Simulation summary

crystal	space group	case	theory	remark	result	experiment
Pt3Ni2Al	Cmmm	-	DFT (PBEsol)	-	density of states within about 0.4 eV of the Fermi energy 1.134 states/eV per atom; spin polarization ratio near the Fermi energy -30.03 %; modulus of rigidity (Hill average) 89.89 GPa; Young's modulus (Voigt–Reuss–Hill average) 239.2 GPa; largest on-site spin moment 0.602 Bohr magnetons; isotropic Poisson ratio (VRH) 0.331	-
CsCoC4O4	I-4	-1% biaxial strain in the (001) plane	HSE06 hybrid DFT	-	theoretical Eg (direct) 5.184 eV	-
Co3Mn	P-6m2	-	BEEF-vdW	doubtful	density of states within about 0.2 eV of the Fermi energy 1.216 states/eV per atom; mean Fermi speed 2.886 10⁵ m/s; spin polarization ratio near the Fermi energy -14.90 %; largest on-site spin moment 1.619 Bohr magnetons	Co0.75Mn0.25 (alloy, Fm-3m): ordered moment = 0.6 μB (for Co, average moment)
Pb4SnSTe4	I4/mmm	-0.8% uniaxial strain along [001]	HSE06 hybrid DFT	-	cell parameter a 4.537 Å; cell length c 31.59 Å; crystal density 7.608 g/cm^3; mean nearest-neighbor separation 3.085 Å; shortest Sn–neighbor distance in the first coordination shell 3.099 Å; maximum distance from Sn to its first-shell neighbors 3.208 Å	-
CoI3	C2/m	-	r²SCAN+rVV10	-	cell parameter a 6.650 Å; b 11.51 Å; cell length c 6.807 Å; crystal density 5.876 g/cm^3; mean nearest-neighbor separation 2.591 Å; angle β between the conventional lattice vectors a and c 107.5 degrees	-
LaNiGa3	I4mm	+0.75% uniaxial strain along [001]	PBEsol+DMFT	-	maximum dynamically screened moment of a d shell in the paramagnetic state 0.055 Bohr magnetons; largest instantaneous d-shell moment m_inst 0.984 Bohr magnetons; quasiparticle mass renormalisation 1.093	-
In2AlN2P	P3m1	-	HSE06 hybrid DFT	doubtful: it includes the strain energy of another functional's geometry	E_f -0.24 eV/atom	-
Nb7Ni	R-3m	+1% uniaxial strain along [11-20], other dimensions held	DFT (PBEsol)	-	theoretical band gap 0.00 eV	-
Sc8Si	I4/mmm	-	r²SCAN+SOC	-	density of states within about 0.2 eV of the Fermi energy 1.630 states/eV per atom	-
FeTiAs	P-62m	-	DFT-LDA	-	density of states within about 0.2 eV of the Fermi energy 0.915 states/eV per atom; spin polarization ratio near the Fermi energy -38.03 %; largest on-site spin moment 1.672 Bohr magnetons	-
Pb4CdS2Se3	R-3m	on the lattice of Pb4MgS2Se3	PET-OMat-S (machine-learned potential)	-	modulus of rigidity (Hill average) 21.06 GPa; Young's modulus (Voigt–Reuss–Hill average) 56.09 GPa; C11 79.31 GPa; C12 40.90 GPa; C13 45.27 GPa; C33 79.57 GPa	-
Ru7Co	Fm-3m	-	r2SCAN meta-GGA	-	density of states within about 0.2 eV of the Fermi energy 1.026 states/eV per atom	-
RbPrSe2	R-3m	at 1.5 GPa	DFT (PBEsol)	-	mean Fermi speed 0.442 10⁵ m/s; spin polarization ratio near the Fermi energy 100 %; largest on-site spin moment 1.927 Bohr magnetons	-
Ga2S2Te	I41md	+1% uniaxial strain along [100], other dimensions held	DSH	-	theoretical band gap 3.49 eV	-
Sn2Hg2Se3Te	R3m	-	DFT (PBEsol)	-	volume per atom 30.5 Å³/atom	-
ZnGa2S2TeSe	P1	+1.6% uniaxial strain along [001]	PET-MAD-S 1.6 (machine-learned potential)	-	volume per atom 24.4 Å³/atom	-
CdSn2O2Cl2	C2/m	-	HSE06 hybrid DFT	-	theoretical Eg (direct) 3.093 eV	-
CrPt2Cu	P4/mmm	-	PBEsol+DMFT	-	theoretical band gap 0.00 eV	-
CrMoB4	P6/mmm	-	MS-PBEl	doubtful	volume per atom 8.3 Å³/atom	-
NaAuSe	Cmcm	-	DFT (PBEsol)	doubtful: it relaxed to a cell whose proportions differ from the given one's by over 8%	directionally averaged hole effective mass (harmonic mean) 0.601 m_e	-
Ag2PdAu9	C2/m	-	EAM (force field)	-	B0 161 GPa	-
TiNb4C4	I4/m	-2% uniaxial strain along [110]	PET-MAD-S 1.6 (machine-learned potential)	-	energy difference ΔE with respect to the unstrained lattice 5.781 meV atom⁻¹; tension-positive uniaxial stress -7.510 GPa	-
NiVO4	Imma	+1.2% biaxial strain in the (001) plane	DFT (PBEsol)	-	magnetic moment 0.01 μB/atom	-
C10H14N4NiO10	P-1	at 2 GPa	PBEsol+DMFT	-	maximum dynamically screened moment of a d shell in the paramagnetic state 1.854 Bohr magnetons; largest instantaneous d-shell moment m_inst 1.897 Bohr magnetons	-